Calculated properties

1. ZrVCoSi2 (space group No. 119): DFT (PBEsol) theoretical Eg 0.0 eV
2. FeCoNi2B2 (space group Fmm2), +0.75% shear strain between [100] and [010]: DFT (PBE) theoretical Eg 0.0 eV
3. AlB3N4 (space group No. 25): HSE06@PBE theoretical Eg 4.1 eV
4. PbSnO3 (space group No. 38), biaxial ε∥ = +0.75%, (010) plane: DFT-LDA theoretical Eg 1.0 eV; vs expt.: unstrained PbSnO3 (Fd-3m): band gap 2.8 eV (powder, UV-vis diffuse reflectance)
5. cubic perovskite LaTiO3, biaxial ε∥ = -1.2%, (001) plane: r2SCAN meta-GGA theoretical Eg 0.0 eV; vs expt.: unstrained LaTiO3 (Pnma): band gap 0.2 eV (300 K, optical conductivity)
6. Pb2TiZrO6 (space group No. 123): HSE06 hybrid DFT theoretical Eg 3.3 eV
7. Mo2CoNi2 (space group No. 107): DFT (PBEsol) theoretical Eg 0.0 eV
8. TlSe-type TlInS2 (space group I4/mcm): GW (G0W0 from PBEsol) theoretical Eg 1.6 eV; vs expt.: TlInS2 (monoclinic layered, C2/c): band gap 2.23 eV (300 K, optical measurements)
9. HgInGaTe4 (space group No. 40): mBJ theoretical Eg 0.4 eV
10. AlTaO4 (space group No. 65): DFT-LDA theoretical Eg 1.6 eV
11. WMoSe4 (space group No. 187): HSE06 hybrid DFT theoretical Eg 1.2 eV; vs expt.: Mo0.5W0.5Se2 (monolayer, P63/mmc): optical gap 1.63 eV (monolayer, 12 K, photoluminescence)
12. Mo2SeTe3 (space group No. 156), biaxially strained by -2.25% in the (0001) plane, cell otherwise fixed: PBE+D3(BJ) theoretical Eg 0.5 eV
13. MgZnAl4O8 (space group No. 216): r2SCAN meta-GGA theoretical Eg 5.2 eV
14. Ca2ZnN2 (space group No. 139): GW (G0W0 from PBEsol) theoretical Eg 1.6 eV; vs expt.: optical gap 1.6 eV (roughly, an indirect gap, at 300 K, by diffuse reflectance, on a polycrystal)
15. Ge2STe (space group No. 6): GW (G0W0 from PBE) theoretical Eg 0.5 eV
16. CdMnCl4, two-dimensional structure, +2% in-plane uniaxial strain perpendicular to the shortest lattice vector, other dimensions fixed: HSE06 hybrid DFT theoretical Eg 4.6 eV
17. HfZrS3Se (space group P3m1), -1% uniaxial strain along [0001]: GW (G0W0 from PBE) theoretical Eg 1.1 eV
18. Ba4MgZnAs4 (space group No. 23), biaxial ε∥ = -1.5%, (001) plane: HSE06@PBE (remark: doubtful: the step to a band edge, which was taken from another method's bands, may not hold here) theoretical Eg 1.3 eV
19. InAl4Sb5 (space group No. 160), pressurized to 2 GPa: DFT-LDA (remark: doubtful: the result may owe much to the strain of another method's geometry) theoretical Eg 0.8 eV
20. PtNi2PdGe2Si2 (space group No. 6): DFT (PBE) theoretical Eg 0.0 eV
21. NaLiI6O16 (space group No. 81), pressurized to 2.5 GPa: HSE06+D3(BJ) theoretical Eg 4.1 eV
22. Hf3NbO8 (space group No. 115), pressurized to 6 GPa: LAK theoretical Eg 0.0 eV
23. HfZr2WC4 (space group No. 8), +1% strain along [001], no Poisson relaxation: DFT (PBEsol) theoretical Eg 0.0 eV
24. ZrS (space group P4/nmm), -2.25% biaxial strain in the (001) plane, other dimensions held: revPBE theoretical Eg 0.0 eV; vs expt.: unstrained ZrS (NaCl type, Fm-3m): band gap 0 eV (a metal, no gap)
25. Ge3Si5 (space group No. 35), uniaxially strained by +1.6% along [010]: PBE0@PBE theoretical Eg 1.5 eV
26. 1T-SnSe2 (space group P-3m1): TASK theoretical Eg 1.3 eV; vs expt.: band gap 1.02 eV
27. Li2SnF6 (space group No. 162), uniaxially strained by +1% along [11-20]: PW91 theoretical Eg 4.4 eV
28. Ti3C2Si (space group No. 194), biaxially strained by +2.4% in the (0001) plane, cell otherwise fixed: DFT (PBEsol) theoretical Eg 0.0 eV; vs expt.: unstrained Ti3C2Si (P63/mmc): band gap 0 eV (a metal, no gap)
29. TlGaPAs (space group P3m1), +1% uniaxial strain along [0001]: DFT (PBEsol) theoretical Eg 0.0 eV
30. M'-type LuTaO4: WC theoretical Eg 3.9 eV
31. GeSnO2 (space group P4mm): rev-vdW-DF2 theoretical Eg 0.8 eV
32. GaAlB2N4 (space group No. 156): HSEsol theoretical Eg 4.8 eV